First-principles data

LiAg<sub>3</sub>S<sub>2</sub> (No. 72)
functional: PBE
theoretical band gap: 1.85 eV

W2Ni3Si (P63/mmc), (10-10) surface, 12.3 Å film
functional: r2SCAN
theoretical band gap: 0.00 eV

PdTiSi (No. 216), (110) slab, 10.3-Å-thick slab
functional: GLLB-SC
theoretical band gap: 0.37 eV

GaIn<sub>2</sub>PAs<sub>2</sub> (No. 156), (11-20) slab, 8.3-Å-thick slab
functional: PBEsol
theoretical band gap: 1.08 eV

ordered AlP<sub>0.5</sub>As<sub>0.5</sub> (No. 8), (010) slab, 7.9-Å-thick slab
functional: r2SCAN
theoretical band gap: 1.60 eV

Al<sub>2</sub>YGdO<sub>6</sub> (No. 155)
functional: HSEsol
remark: doubtful: the step to a band edge, which was taken from another method's bands, may not hold here
theoretical band gap: 6.60 eV

AuRbI<sub>3</sub> (No. 12), (100) slab, 17.6-Å-thick slab
functional: HSE06@PBE
theoretical band gap: 1.14 eV
observed: bulk AuRbI3 (distorted double perovskite, monoclinic, C2/m): band gap = 1.11 eV (powder absorption spectroscopy)

ordered Hf<sub>0.75</sub>Ti<sub>0.25</sub>Se<sub>2</sub> (No. 12), 2D form, layer count 1
functional: PBE+D3(BJ)
remark: doubtful: the gap is so narrow that the bands may be crossed or inverted
theoretical band gap: 0.10 eV

Mg3Zn2O5 (I4/mmm)
functional: B3LYP
theoretical band gap: 4.47 eV

B<sub>2</sub>CTe (No. 156)
functional: rev-vdW-DF2
theoretical band gap: 0.00 eV

AlIn<sub>2</sub>Sb<sub>2</sub>As (No. 156)
functional: PBE+D3
theoretical band gap: 0.00 eV

ordered Sc<sub>0.5</sub>Al<sub>0.5</sub>N (No. 156), (11-20) slab, 8.3-Å-thick slab
functional: WC
theoretical band gap: 2.30 eV

Sn<sub>2</sub>GeSiO<sub>8</sub> (No. 47)
functional: PBE
theoretical band gap: 1.18 eV

ordered Hf<sub>0.5</sub>Zr<sub>0.5</sub>S<sub>2</sub> (No. 12), 2D form, 2L
functional: r2SCAN+D3(BJ)
theoretical band gap: 1.48 eV

SiGeC<sub>2</sub>O<sub>8</sub> (No. 1)
functional: HSE06@PBE
theoretical band gap: 6.80 eV

HgSe (mercuric selenide) (No. 154), (10-10) slab, 4.9-Å-thick slab
functional: PBEsol
theoretical band gap: 0.86 eV
observed: bulk HgSe (F-43m): band gap = 0.0 eV (zero-gap material)

BiInCs<sub>2</sub>Br<sub>6</sub> (No. 225)
functional: r2SCAN
theoretical band gap: 1.04 eV

PbAs<sub>2</sub>O<sub>6</sub> (No. 162)
functional: HSE06
theoretical band gap: 3.38 eV

Sb<sub>2</sub>S<sub>3</sub> (antimony(III) sulfide) (No. 166), 2D form, 2L
functional: HSE06@PBE
theoretical band gap: 0.86 eV
observed: bulk Sb2S3 (orthorhombic, Pnma): band gap = 1.72 eV (298 K, direct)

PtCoFe<sub>2</sub> (No. 71)
functional: r2SCAN
theoretical band gap: 0.00 eV

Li2CO3 (C2/m)
functional: HSE06@PBE
theoretical band gap: 6.57 eV
observed: Li2CO3 (C2/c): optical gap = 7.5 eV (roughly, between 7.1 and 7.6 eV by the onset's assumed shape, at 295 K, by reflection electron energy loss spectroscopy)

CuAu3 (Pm-3m)
functional: PBE+D3
theoretical band gap: 0.00 eV
observed: band gap = 0 eV (ordered L1_2, metallic, no gap)

ordered HgS<sub>0.5</sub>Se<sub>0.5</sub> (No. 156), (11-20) slab, 6.4-Å-thick slab
functional: LDA
theoretical band gap: 1.13 eV

vacancy-ordered double perovskite rubidium hexabromostannate (No. 225)
functional: PW91
theoretical band gap: 1.10 eV